1. B2 NiAl (Pm-3m): r2SCAN volume 11.7 Å³/atom; vs observed: volume 11.96 Å³/atom (diffraction)
2. orthorhombic Cd1 Gd2 P2 (Cmc2₁): PBE+U volume 22.9 Å³/atom
3. tetragonal ordered NaI₀.₅Br₀.₅ (P4/mmm): LAK formation energy -1.74 eV/atom
4. monoclinic Al8 S2 Se3 Te3 (Pm): r²SCAN+D3(BJ) formation energy -0.68 eV/atom
5. rhombohedral Li2 O6 Sb1 Ta1 (R3̄): PBE formation energy -2.15 eV/atom
6. RbO3I (R3m): PBE volume 19.9 Å³/atom; vs observed: RbO3I (Pm-3m): volume 18.47 Å³/atom (diffraction)
7. monoclinic Co4 Pt1 Si10 (C2/m): MACE-MPA-0 (machine-learned potential) volume 13.6 Å³/atom
8. ScIn2AlN4 (Cm): PBE density 5.220 g/cm³, mean distance to the nearest neighbour 2.020 Å, lattice constant a 12.56 Å, lattice constant b 3.451 Å, lattice constant c 5.959 Å, β of the conventional cell 118.3 °
9. orthorhombic As1 B3 In1 N3 (Pmm2): PBE+D3(BJ) volume 17.6 Å³/atom
10. rutile HfO2 (P42/mnm): PET-OMat-S (machine-learned potential) volume 12.7 Å³/atom; vs observed: HfO2 (P21/c): volume 11.53 Å³/atom (diffraction)
11. hexagonal Ga1 In1 O6 Y2 (P6̄m2), +1% biaxial strain in the (10-10) plane, other dimensions held: PBEsol mean distance to the nearest neighbour 2.071 Å, shortest distance from In to its first shell of neighbours 2.083 Å, longest distance from In to its first shell of neighbours 2.145 Å
12. Heusler MnNi₂Sn (Fm3̄m): PBE net magnetic moment 1.02 μB/atom; vs observed: saturation moment per atom 1.01 μB (Heusler, 10 K)
13. monoclinic B3 Ir2 (C2/m), +1.5% uniaxial strain along [001], other dimensions held: RPBE density of states within about 0.2 eV of the Fermi level 0.317 states/eV per atom
14. orthorhombic Cd1 S1 Te4 (Pmn2₁): PBE density of states within about 0.4 eV of the Fermi level 0.547 states/eV per atom
15. cubic K1 Nb1 O3 (Pm3̄m), +2% biaxial strain in the (001) plane, other dimensions held: PBEsol mean distance to the nearest neighbour 2.180 Å, shortest distance from K to its first shell of neighbours 2.847 Å, longest distance from K to its first shell of neighbours 2.875 Å
16. orthorhombic Ag3 Cd1 Sn1 Zn3 (Pmm2): PBEsol volume 17.8 Å³/atom
17. cubic Ba1 F2 (Fm3̄m), on the lattice of SrF2: GW (G₀W₀@PBE) calculated smallest direct gap 10.56 eV; vs observed: unstrained Ba1 F2 (fluorite, Fm-3m): smallest direct gap 11.0 eV (single crystal, Γ15-Γ1 interband transition, above exciton peak, reflection spectra)
18. cubic W (Im3̄m): rSCAN density of states within about 0.2 eV of the Fermi level 0.448 states/eV per atom, mean Fermi velocity 8.369 10⁵ m/s
19. trigonal ordered In₀.₅Al₀.₅P (P3m1): PBEsol static dielectric constant 11.8
20. YBaCuFeO5 (P4mm), +3% uniaxial strain along [001]: LDA lattice constant a 3.802 Å, lattice constant c 7.582 Å, density 6.448 g/cm³, mean distance to the nearest neighbour 2.039 Å, shortest distance from Fe to its first shell of neighbours 1.839 Å, longest distance from Fe to its first shell of neighbours 1.940 Å; vs observed: unstrained YBaCuFeO5 (P4mm): a = 3.867, c = 7.656 Å
21. GeSc2SeTe3 (Imm2): PET-OMAD-S (machine-learned potential) volume 26.9 Å³/atom
22. trigonal Cd1 S1 Se1 Zn1 (P3m1): PET-OMAD-S (machine-learned potential) (remark: without LO-TO splitting) highest zone-center phonon frequency 318 cm-1
23. Sc3BTl (Pm-3m): PBE formation energy -0.38 eV/atom
24. trigonal Ge1 O8 Si2 Sn1 (P3): r2SCAN (remark: doubtful) hole mass (harmonic mean over directions) 2.618 m_e
25. hexagonal Cl1 N2 Sc1 V2 (P6̄m2): PET-OMat-S (machine-learned potential) lowest optical phonon at the zone centre (negative if imaginary) 28.25 cm⁻¹
26. B1 C1 O1 Sc1, free-standing 2D crystal, on the lattice of InBCO: GLLB-SC hole mass (harmonic mean over directions) 0.499 m_e
27. trigonal Co1 Fe1 Ni1 (P3m1), +1.5% biaxial strain in the (0001) plane, other dimensions held: PET-OMat-S (machine-learned potential) energy relative to the unstrained cell 6.388 meV/atom, mean in-plane stress, positive in tension 5.896 GPa
28. tetragonal N1 P1 Ti2 (P4/mmm), at 9 GPa: SCAN density of states within about 0.2 eV of the Fermi level 0.521 states/eV per atom, mean Fermi velocity 5.707 10⁵ m/s
29. BiOF (R-3m), -3.6% biaxial strain in the (0001) plane: HSE06@PBE calculated band gap 4.06 eV; vs observed: unstrained BiOF (P4/nmm): band gap 3.64 eV
30. D03 Fe₃Ni, at 6 GPa: PBEsol lattice constant a 5.570 Å, density 8.697 g/cm³, mean distance to the nearest neighbour 2.412 Å, shortest distance from Ni to its first shell of neighbours 2.412 Å, longest distance from Ni to its first shell of neighbours 2.412 Å, change in volume -2.691 %
31. rhombohedral Ga1 Li1 S2 (R3̄m): PET-OMat-S (machine-learned potential) elastic constant C44 41.57 GPa, Poisson's ratio (Hill average) 0.194, longitudinal speed of sound in a polycrystal 5.876 km/s, transverse speed of sound in a polycrystal 3.622 km/s, elastic Debye temperature 464.7 K
32. tetragonal Hf1 Mn2 O9 Sr3 (P4mm): r2SCAN formation energy -2.95 eV/atom